Computed values

When covellite CuS (space group No. 194) (+2.4% uniaxial strain along [0001]) is calculated with revPBE, the density of electronic states g(E) within roughly 0.4 eV on either side of the Fermi level is 0.346 states/eV per atom, the strain energy E_s is 4.275 meV/atom and the uniaxial normal stress (compression negative) is 3.047 GPa.
When FePdPt2 (space group Pmmm) (+1.5% shear strain between [010] and [100]) is calculated with PBEsol, the total magnetic moment per atom is 0.00 μ_B/atom.
When Tl3SbS3 (space group No. 160) (+0.75% uniaxial strain along [11-20]) is calculated with r²SCAN, the ε(0) is 20.6.
We ran PBE on IrPtCu2Al8 (space group C222) and found that its atomic volume is 15.5 Å3/atom.
When Ag5Ti2F13 (space group C2/m) (+1.5% biaxial strain in the (001) plane) is calculated with PET-MAD-S 1.6 (machine-learned potential), the atomic volume is 13.6 Å3/atom.
We ran PBE on Ir2CrTiB2 (space group No. 189) and found that its atomic volume is 11.3 Å3/atom.
When a free-standing 2D crystal of MoW3Te8 is calculated with PBEsol, the E_vac − E_VBM is 4.80 eV.
We ran PBE on Sn3GeSi2N8 (space group No. 6) (-1% biaxial strain in the (100) plane) and found that its d_max from N to its first coordination shell is 2.084 Å and its lattice strain perpendicular to the (100) planes is 0.704 %.
When rhombohedral Al4C3 (-0.8% biaxial strain in the (0001) plane) is calculated with PBE+D3, the electron band mass is 0.34 m_0.
We ran r²SCAN+D3(BJ) on W4SeS7 (space group Cm) (-3% biaxial strain in the (100) plane, other dimensions held) (remark: doubtful) and found that its electron band mass is 0.44 m_0.
When SiSn (space group No. 187) is calculated with SCAN (remark: doubtful: it includes the strain energy of another functional's geometry), the formation energy is 0.18 eV/atom.
When CO2 (space group No. 70) is calculated with PBE+D3, the reciprocal of the direction-averaged inverse hole effective mass is 1.236 m_0.
We ran HSE06@PBE on a free-standing 2D crystal of Al4TeSeS2 and found that its calculated min. direct gap is 2.212 eV.
When Pd2As (space group Cmc21) (+0.75% biaxial strain in the (001) plane) is calculated with r²SCAN, the density of electronic states g(E) within roughly 0.4 eV on either side of the Fermi level is 0.358 states/eV per atom, the strain energy E_s is 0.670 meV/atom and the average in-plane stress (tensile positive) is 1.002 GPa.
We ran GFN1-xTB (tight binding) on GaInN2 (space group No. 115) (+1.5% uniaxial strain along [001]) and found that its strain energy E_s is 0.707 meV/atom and its uniaxial normal stress (compression negative) is 1.039 GPa.
We ran PBE on Ag2InSn (space group P-6m2) (+1.5% uniaxial strain along [0001], other dimensions held) and found that its density of electronic states g(E) within roughly 0.2 eV on either side of the Fermi level is 0.400 states/eV per atom, its strain energy E_s is 1.618 meV/atom and its uniaxial normal stress (compression negative) is 1.617 GPa.
We ran PBE on ZnHgTe2 (space group No. 186) and found that its frequency of the lowest Γ-point optical mode (negative values denote imaginary frequencies) is 19.61 1/cm.
We ran PBE+D3(BJ) on AlPS4 (space group No. 112) (+3% biaxial strain in the (001) plane, other dimensions held) and found that its frequency of the lowest Γ-point optical mode (negative values denote imaginary frequencies) is 60.00 1/cm.
We ran rev-vdW-DF2 on a sheet of PbO (+1% uniaxial strain along a shortest lattice vector) and found that its electron affinity (EA) is 2.14 eV.
When a free-standing 2D crystal of MoWSe4 (on the lattice of WMoS4) is calculated with HSE06@PBE, the calculated VBM–CBM gap is 1.86 eV.
When Nb2TaN3 (space group No. 38) (-0.75% uniaxial strain along [100]) is calculated with PBEsol, the atomic volume is 10.6 Å3/atom.
When Sn3GeO8 (space group No. 47) is calculated with BLYP, the reciprocal of the direction-averaged inverse hole effective mass is 1.611 m_0.
When WGeO4 (space group Pnna) (-1% biaxial strain in the (010) plane) is calculated with r²SCAN (remark: doubtful), the reciprocal of the direction-averaged inverse hole effective mass is 2.634 m_0.
When MoWS4 (space group No. 164) (-2% biaxial strain in the (0001) plane) is calculated with LDA, the calculated VBM–CBM gap is 0.76 eV. In the lab, unstrained MoWS4 (alloy, P63/mmc) shows a band gap of 1.4 eV (photoluminescence at ambient conditions).
When GaReBe4 (space group No. 216) (+3% uniaxial strain along [111]) is calculated with r²SCAN, the density of electronic states g(E) within roughly 0.2 eV on either side of the Fermi level is 0.476 states/eV per atom.
When FeRuTi2O6 (space group No. 146) is calculated with PET-OMat-S (machine-learned potential), the C11 is 133.3 GPa, the C12 is 120.5 GPa, the C13 is 101.7 GPa, the C33 is 195.1 GPa and the C44 is 16.01 GPa.
When SnSiGe2O8 (space group P-1) (+1% biaxial strain in the (001) plane) is calculated with MS2, the reciprocal of the direction-averaged inverse hole effective mass is 1.396 m_0, the strain energy E_s is 2.446 meV/atom and the average in-plane stress (tensile positive) is 4.024 GPa.
We ran optB88-vdW on Pt3HfSSe7 (space group No. 6) and found that its density of electronic states g(E) within roughly 0.4 eV on either side of the Fermi level is 0.190 states/eV per atom.
When SrSiSb2 (space group No. 156) is calculated with MACE-MPA-0 (machine-learned potential) (remark: doubtful: it relaxed to a cell whose proportions differ from the given one's by over 8%; without LO-TO splitting), the top zone-centre optical mode is 331 1/cm.
We ran PBEsol on AlInScN3 (space group No. 107) and found that its calculated VBM–CBM gap is 0.73 eV.
When Al2LuLaO6 (space group No. 121) is calculated with PBE+D3(BJ), the calculated VBM–CBM gap is 3.91 eV.
When PtSSe (space group P63mc) is calculated with PET-OMat-S (machine-learned potential) (remark: doubtful: it includes the strain energy of another functional's geometry), the formation energy is 0.12 eV/atom.